Task: estimate the a Pourbaix diagram (r²SCAN+U, with tabulated energies of ions and oxides) result for CsNiO2 (P-1, #2) (pH: 14).
Answer: Pourbaix decomposition energy at pH 14 and 1.23 V 0.40 eV atom⁻¹, fraction of non-O, non-H atoms dissolved or released as gas at pH 14 and 1.23 V 100 % and volume of O-bearing solid corrosion products normalized to the volume of material consumed (pH 14, 1.23 V) 0.0